With hybrid DFT (HSE06), we obtain for melilite-type Ba2FeGe2O7 (remark: doubtful) a calculated width of the largest electronic gap close to EF of 2.195 eV. Calculations on N substituting for O (next to 1 Se and 2 V) in H2VSeO5 (P-1) (1 in 20) with DSH (remark: doubtful) yield a calculated width of the largest electronic gap close to EF of 3.297 eV. Calculations on a neutral Pd vacancy in SrPdF6 (R-3) (32-atom cell) with hybrid DFT (HSE06) (remark: doubtful) yield a calculated width of the largest electronic gap close to EF of 3.294 eV. Calculations on monoclinic Ga15Al9Se12P2S10 (Cm) (pair in the far arrangement) with HSE06+D3(BJ) yield a calculated width of the largest electronic gap close to EF of 0.765 eV and a calculated energy separation between the highest filled and lowest empty states of 0.000 eV. Calculations on monoclinic Pb7S2Se5 (C2/m) with hybrid DFT (HSE06) yield a calculated width of the largest electronic gap close to EF of 0.804 eV and a calculated energy separation between the highest filled and lowest empty states of 0.804 eV. With RS-DDH, we obtain for V_{Al}^{×} (next to 4 As) in monoclinic Al5As3Se3 (Pm) (periodic cell with 33 atoms) (remark: doubtful: the moment doesn't fit the electron count, so bands are partly filled on this k-mesh) a calculated width of the largest electronic gap close to EF of 1.387 eV, a calculated energy separation between the highest filled and lowest empty states of 0.000 eV, a total spin moment per cell of 2 μ_B and a max. atomic spin moment ms of 0.269 μ_B. Calculations on Zr_{Ti} in tetragonal lithium silver titanium sulfide (Li2Ag2TiS4) (I-42m) (site fraction 1/4) with RS-DDH yield a calculated width of the largest electronic gap close to EF of 2.959 eV and a calculated energy separation between the highest filled and lowest empty states of 2.959 eV. Calculations on V_{S}^{×} (site 1 of 2) in monoclinic Cd5S2SeTe2 (Cm) (periodic cell with 30 atoms) with evGW0@PBEsol yield a calculated width of the largest electronic gap close to EF of 1.633 eV and a calculated energy separation between the highest filled and lowest empty states of 1.633 eV. With hybrid DFT (HSE06), we obtain for Cr_{V} (site 1 of 3) in monoclinic titanium vanadium oxide (TiV3O8) (Pm) (site fraction 1/6) (remark: doubtful) a calculated width of the largest electronic gap close to EF of 2.160 eV. Calculations on a neutral Sn interstitial in Mg2PbSnS4 (P2/m) (32-atom cell) with PBE0 yield a calculated width of the largest electronic gap close to EF of 1.245 eV and a calculated energy separation between the highest filled and lowest empty states of 1.245 eV. With hybrid DFT (HSE06), we obtain for Pb_{Te} (site 4 of 5) in rhombohedral indium telluride (In7Te10) (R32) (site fraction 1/20) a calculated width of the largest electronic gap close to EF of 1.442 eV and a calculated energy separation between the highest filled and lowest empty states of 1.442 eV. With hybrid DFT (HSE06), we obtain for P_{Si} in trigonal Ge5Si (P31m) (site fraction 1/6) a calculated width of the largest electronic gap close to EF of 0.378 eV and a calculated energy separation between the highest filled and lowest empty states of 0.000 eV. With DD-r2SCANH, we obtain for V_{S}^{×} (site 5 of 5) in monoclinic Mg3Cd3S5Te (Cm) (periodic cell with 36 atoms) a calculated width of the largest electronic gap close to EF of 3.217 eV and a calculated energy separation between the highest filled and lowest empty states of 3.217 eV. With hybrid DFT (HSE06), we obtain for hexagonal RbScSe2O6 (P63mc) a calculated width of the largest electronic gap close to EF of 6.010 eV and a calculated energy separation between the highest filled and lowest empty states of 6.010 eV. As measured, it has an optical gap of 4.9 eV (298 K, UV-vis diffuse reflectance). Calculations on Co_{Ga} (site 1 of 2) in hexagonal Ga2S3 (site fraction 1/12) with DFT (r2SCAN) yield a calculated width of the largest electronic gap close to EF of 0.692 eV and a calculated energy separation between the highest filled and lowest empty states of 0.314 eV. Measurements on undoped Ga2S3 (Cc) find a band gap of 3.2 eV. Calculations on orthorhombic magnesium lead sulfide (Mg3Pb5S8) (Amm2) with hybrid DFT (HSE06) yield a calculated width of the largest electronic gap close to EF of 1.518 eV and a calculated energy separation between the highest filled and lowest empty states of 1.518 eV. With hybrid DFT (HSE06), we obtain for Zn substituting for Cu (site 2 of 2) in Tl3Cu3Ta2S8 (P1) (1 in 6) a calculated width of the largest electronic gap close to EF of 2.576 eV and a calculated energy separation between the highest filled and lowest empty states of 0.000 eV. With hybrid DFT (HSE06), we obtain for triclinic magnesium cadmium zinc selenide (Mg2CdZn2Se5) (P1) a calculated width of the largest electronic gap close to EF of 2.235 eV and a calculated energy separation between the highest filled and lowest empty states of 2.235 eV. With HISS, we obtain for gamma-Sr2GeSe4 a calculated width of the largest electronic gap close to EF of 3.162 eV and a calculated energy separation between the highest filled and lowest empty states of 3.162 eV. When it is measured, the band gap is 2.0 eV (optical). With r2SCANh, we obtain for BaPdCl4 (Pbcn) a calculated width of the largest electronic gap close to EF of 2.836 eV and a calculated energy separation between the highest filled and lowest empty states of 2.521 eV. Calculations on Be3Cd12As2Se13 (P1) (close pair) with hybrid DFT (HSE06) yield a calculated width of the largest electronic gap close to EF of 1.671 eV and a calculated energy separation between the highest filled and lowest empty states of 1.671 eV. Calculations on V_{As}^{×} in monoclinic B2PAs (Cm) (biaxially strained by +1.2% in the (10-10) plane ({211} in cubic notation), cell of 36 atoms) with DSH yield a calculated width of the largest electronic gap close to EF of 0.595 eV, a calculated energy separation between the highest filled and lowest empty states of 0.000 eV, a total spin moment per cell of 1 μ_B and a max. atomic spin moment ms of 0.136 μ_B. Calculations on O_{i}^{×} in orthorhombic In2Al5AsSb6 (Imm2) (periodic cell with 28 atoms) with DD-r2SCANH yield a calculated width of the largest electronic gap close to EF of 1.332 eV and a calculated energy separation between the highest filled and lowest empty states of 1.332 eV. With hybrid DFT (HSE06), we obtain for Ga3Al5P4As4 (R3m) a calculated width of the largest electronic gap close to EF of 1.712 eV and a calculated energy separation between the highest filled and lowest empty states of 1.712 eV.